CrVBO7 (space group No. 1) by r2SCAN+U -> V/N 16 Å^3/atom
MgZn2As2 (space group No. 164) by r2SCAN -> V/N 19 Å^3/atom
D022-Mn3Ga by PBE -> maximum on-site magnetic moment 2.78 μ_B, magnetic polarization J 0.40 T, unsigned degree of spin polarisation at EF 54 %, energy change from FM to the most stable non-FM ordering -116 meV per magnetic atom; vs lab value: ordered moment = 3 μB (powder, for Mn, neutron diffraction), saturation magnetisation = 0.23 T (D0_22, 298 K)
vacancy-ordered double perovskite Rb2HfBr6 by G0W0@r2SCAN, before the exciton -> one-shot GW bandgap before subtracting the exciton binding energy 5.70 eV